Crystal	Symmetry	Case	Functional	Remark	Average electron effective mass [m0]	measured
Mg₅STe₄	R3m	-	GGA-PBE	-	0.23	-
lanthanum zirconate pyrochlore	-	uniaxial [001] strain of -2.4%, laterally clamped	DFT-LDA	-	0.87	-
BaCa₂PAs	P4mm	-	r²SCAN	-	0.35	-
ZrO2	P42/nmc	-2.4% biaxial strain in the (110) plane	BLYP	-	0.79	-
PbSiCSe	R3m	2 GPa	r²SCAN	-	0.35	-
Cd₄Se₂STe	Pmm2	uniaxial [100] strain of +3%, laterally clamped	GGA-PBE	-	0.05	-
Ga₂AlAs₃	Imm2	+2% biaxial strain parallel to (001), zero out-of-plane strain	GGA-PBEsol	-	0.04	-
Cd₂MnTe₃	Cm	-	DFT-LDA	-	0.13	-
SnSiO₄	P4̄2₁m	+1.5% biaxial strain parallel to (001), zero out-of-plane strain	PBE+D3	-	0.25	-
InYTeSe	Ima2	-	r²SCAN	-	0.50	-
SnGe₄SiN₈	Pm	uniaxial strain ε = -0.8% along [100]	GGA-PBEsol	-	0.26	-
InSc₂AlO₆	R3	-	GGA-PBEsol	-	0.45	-
Mg₂SnGeO₆	R3	-	GGA-PBE	-	0.30	-
BaCaTi₂O₆	P4/mmm	uniaxial strain ε = -1% along [110]	GGA-PBEsol	-	0.56	-
InGa3Al2N6	Cm	-1.5% biaxial strain in the (010) plane	GGA-PBEsol	-	0.21	-
Sc₂Ga₂AlN₅	R3m	-	rev-vdW-DF2	-	0.36	-
Ti₂Pt₂SiGe	P4̄m2	-1.6% (001) biaxial strain	GGA-PBE	doubtful	0.49	-
TiZrO₄	R3̄m	3 GPa	GGA-PBEsol	-	0.90	-
Ba2ZnWO6	Fm-3m	-1.2% uniaxial strain along [110]	WC	doubtful	1.41	-
KAgPdBr₄	Pmmm	-	GGA-PBE	-	0.73	-
Ga₃AlN₄	R3̄m	-	PBE+D4	-	0.26	-
InGaAl2Sb4	P1	P1 order with 58% unlike pairs	GGA-PBEsol	-	0.04	-
W₄SeS₇	Cm	-2.4% biaxial strain parallel to (100), zero out-of-plane strain	PBE+D3(BJ)	doubtful	0.43	-
MgZnCl₄	P2/m	-	PBEsol+D3	-	0.40	-
SnWO₅	Pm	-	GGA-PBEsol	doubtful	0.44	-
MgInAlO₄	Imma	uniaxial strain ε = +1% along [001]	GGA-PBEsol	-	0.30	-
calcium thioaluminate	Fd3̄m	-	DFT-LDA	-	0.51	-
GeTeO₄	Cmmm	-	mBJ	-	0.83	-
GaAlN₂	P3m1	uniaxial strain ε = +1.5% along [0001]	GGA-PBE	-	0.23	-
smithsonite (zinc carbonate)	R3̄c	-	GLLB-SC	-	0.71	-
Tl₃SbS₃	R3m	-	DFT-LDA	-	0.35	electron mass = 0.12 m_e (10 K, from exciton line shapes in wavelength-modulated reflection)
TaNbV₂O₁₀	Amm2	+1% (001) biaxial strain	GGA-PBE	doubtful	1.17	-